PBEsol predicts that Al substituting for Ge (site 3 of 5) in SiGe5N8 (space group Pm) (1 in 10) (remark: doubtful: the moment doesn't fit the electron count, so bands are partly filled on this k-mesh) has a total magnetization of the cell of 0.572 μB and a maximum local spin moment of 0.131 μB.

PET-MAD-S 1.6 (machine-learned potential) gives Ag2ClBr (space group R-3m, rhombohedral) a V/N of 23 Å³/atom.

r2SCAN predicts that Mg3ZnIn2 (space group P-62m, hexagonal) (remark: without LO-TO splitting) has a highest optical phonon frequency at Γ of 239 cm-1.

PBE gives the (10-10) NiPt surface (space group R-3m, rhombohedral) (4.7 Å thick film) a net magnetic moment μ of 0.6 μ_B/atom.

r2SCAN gives Ga4Al2P3N3 (space group C222, orthorhombic) a Γ-point frequency of the computational cell's topmost phonon branch of 609.6 cm-1 and a ΔH_mix relative to Ga2AlN3 (I-4m2) and Ga2AlP3 (I-4m2) of 191.8 meV per atom.

revPBE predicts that SrSnP (space group P4/nmm, tetragonal) has a mean density of states in a window of roughly ±0.2 eV centred on EF of 0.259 states/eV per atom.

PET-MAD-S 1.6+D3(BJ) (machine-learned potential) gives orthorhombic silicon diphosphide (space group Pbam, orthorhombic) a V/N of 20 Å³/atom. In the lab, SiP2 (Pa-3) shows a volume of 15.28 Å³/atom (diffraction).

optB88-vdW gives a Ge substitutional on Ga in Hf5Ga3 (space group P6_3/mcm, hexagonal) (8.33% Ge-doped) a mean density of states in a window of roughly ±0.4 eV centred on EF of 0.639 states/eV per atom.

r²SCAN+D3(BJ) predicts that a free-standing 2D crystal of Sn2GeSSe5 (space group Cm, monoclinic) (3L) (remark: doubtful) has an E_vac − E_VBM of 6.3 eV.

HSE03 predicts that a free-standing 2D crystal of chromium sulfide bromide (CrSBr) has an E_vac − E_VBM of 6.9 eV.

PBE predicts that Ge2BiSbSe5 (space group Cm, monoclinic) has an enthalpy of formation of -0.2 eV atom⁻¹.

SevenNet-l3i5 (machine-learned potential) predicts that SnGe2O6 (space group C2, monoclinic) has an enthalpy of formation of -1.5 eV atom⁻¹.

LDA gives a free-standing 2D crystal of InGaSe2 (space group P6_3mc, hexagonal) (1L) an enthalpy of formation of -0.5 eV atom⁻¹.

LDA predicts that the (010) surface of Al2AsSb (space group Cm) (7.9 Å film) has a mean density of states in a window of roughly ±0.2 eV centred on EF of 0.370 states/eV per atom.

PBE+D4 gives a (110)-oriented surface of indium phosphide (InP) (6.2 Å thick film) a conduction band minimum below the vacuum level of 4.7 eV. When it is measured, the electron affinity is 4.4 eV ((110) face, derived from the photoelectric threshold).

PBE predicts that In3Al2As4P (space group Imm2, orthorhombic) has an average distance from P to its 4 nearest neighbors of 2.574 Å.

PBE predicts that cesium lead chloride (CsPbCl3) (space group R3m, rhombohedral) has a V/N of 37 Å³/atom. As measured, CsPbCl3 (Pm-3m) has a volume of 35.22 Å³/atom (diffraction).

rev-vdW-DF2 gives a neutral Ti vacancy in TiNbSi4 (space group Amm2, orthorhombic) (30-atom simulation cell, with respect to the elemental phases) (remark: doubtful: it includes the strain energy of another functional's geometry) an energy of formation of 1.9 eV.

LDA gives the (010) SrCaH4 surface (space group Pmc2_1, orthorhombic) (6.9 Å thick film) an E_vac − E_VBM of 4.2 eV.

HSE06 gives MgZnO2 (space group R3m) (under +3% of biaxial strain in the (0001) plane ({111} on the underlying cubic axes)) a calculated largest energy gap near the Fermi level of 3.155 eV and a calculated highest occupied to lowest unoccupied eigenvalue gap of 3.155 eV. Measurements on Mg0.5Zn0.5O (alloy) find a band gap of 4.5 eV (film).

PBE predicts that HfZrTi6N8 (space group P2/m, monoclinic) has a V/N of 10 Å³/atom.

WC gives spinel CdIn2O4 (space group Fd-3m) a V/N of 14 Å³/atom. Experimentally, CdIn2O4 (Fd-3m) has a volume of 13.75 Å³/atom (diffraction).

PBEsol gives a neutral F self-interstitial in calcium fluoride (CaF2) (space group I4/mmm, tetragonal) (+1.5% biaxial strain in the (001) plane, 24-atom supercell) a total magnetization of the cell of 1 μB and a maximum local spin moment of 0.424 μB.

r²SCAN+rVV10 gives Ba5Al5Pb (space group P-6m2, hexagonal) a mean density of states in a window of roughly ±0.4 eV centred on EF of 0.394 states/eV per atom.